Simulation summary

Ir2SmB2 (space group Fddd, No. 70) by r2SCAN meta-GGA -> volume 14.8 Å³/atom
Zn16Cu7Zr6 (space group Fm-3m, No. 225) by r2SCAN meta-GGA -> volume 14.9 Å³/atom
Ti8ON3 (space group C2/m, No. 12) by r2SCAN meta-GGA -> volume 12.3 Å³/atom
Mg5SeS4 (space group I4/mmm, No. 139) by r2SCAN meta-GGA -> volume 18.2 Å³/atom
CrMn2Pb2O9 (space group P-1, No. 2) by r2SCAN+U -> volume 13.1 Å³/atom; vs measured: volume = 12.99 Å³/atom (diffraction)
YTi7Si8O28 (space group C2) by HSE06 hybrid DFT -> volume 11.2 Å³/atom
In2Ba5O2 (space group C2/m, No. 12) by r2SCAN+rVV10 -> volume 34.1 Å³/atom
Ni8Ir (space group I4/mmm) by r2SCAN meta-GGA -> volume 11.0 Å³/atom
Ge3Si13 (space group P1, No. 1) by r2SCAN meta-GGA -> volume 20.6 Å³/atom
SiO2 (space group Fd-3m, No. 227) by HSE06 hybrid DFT -> volume 16.9 Å³/atom; vs measured: volume = 15.04 Å³/atom (diffraction)
NbPuO4 (space group C2/c, No. 15) by HSE06 hybrid DFT -> volume 13.2 Å³/atom
ZnBaAsF (space group P4/nmm, No. 129) by r2SCANh -> volume 21.4 Å³/atom
Ca2PuRu2 (space group I4/mmm) by r2SCAN meta-GGA -> volume 23.6 Å³/atom
Gd7YGa8O24 (space group Cm) by r2SCAN meta-GGA -> volume 11.2 Å³/atom
InZnAsTe (space group R3m, No. 160) by r2SCAN meta-GGA -> volume 28.6 Å³/atom
Bi3Pt2Te (space group P-3m1, No. 164) by r2SCAN+rVV10 -> volume 26.4 Å³/atom